- ScNaCs2F6 in Fm-3m, (110) face, d_slab = 12.1 Å: hybrid DFT (HSE06) calculated smallest direct gap 7.792 eV
- Cd2Hg2ZnS5 in Imm2, (100) surface, 4.1 Å film: DFT (PBEsol) calculated smallest direct gap 1.641 eV
- hexagonal Na3Sb in P63/mmc, (0001) face, d_slab = 9.5 Å: DFT (PBEsol) calculated smallest direct gap 0.614 eV [lab value: bulk Na3Sb (α, P63/mmc): band gap = 1.1 eV]
- orthorhombic MgSiN2 in Pna21, (100) face, d_slab = 8.0 Å: DFT (PBE) calculated smallest direct gap 2.176 eV [lab value: MgSiN2 (Pna21): smallest direct gap = 6.35 eV (film, optical transmittance)]
- Ga5AlAs6 in Cm, (010) face, d_slab = 6.1 Å: HSE06@PBE calculated smallest direct gap 1.186 eV
- SnPbO2 in R3m: DFT (r2SCAN) calculated smallest direct gap 1.590 eV